{"compound": "orthorhombic Re2MoO9", "space_group": "No. 65", "method": "PW91", "volume [Å³/atom]": 15.1}
{"compound": "spinel ZnIn2O4", "space_group": "Fd-3m", "method": "DFT (LDA)", "volume [Å³/atom]": 12.3}
{"compound": "NiAl", "space_group": "R-3m", "system": "-0.8% uniaxial strain along [1-100]", "method": "MEAM (force field)", "volume [Å³/atom]": 12.8, "measured": "unstrained NiAl (Pm-3m): volume 11.96 Å³/atom (diffraction)"}
{"compound": "rhombohedral Ga3AlSb4", "space_group": "No. 160", "system": "uniaxially strained by +2% along [0001]", "method": "RPBE", "volume [Å³/atom]": 31.8}
{"compound": "trigonal Sn3S5Se", "space_group": "No. 156", "method": "PET-MAD-S 1.6+D3(BJ) (machine-learned potential)", "volume [Å³/atom]": 23.4}
{"compound": "cubic LiCrRu2", "space_group": "No. 225", "system": "+0.5% equibiaxial strain in (001)", "method": "PET-MAD-S 1.6 (machine-learned potential)", "volume [Å³/atom]": 12.3}
{"compound": "L12 AgAu3", "space_group": "Pm-3m", "system": "+1% biaxial strain in the (001) plane", "method": "BLYP", "volume [Å³/atom]": 19.8}
{"compound": "NaCl-type tin arsenide", "method": "PET-OMAD-S (machine-learned potential)", "volume [Å³/atom]": 23.3}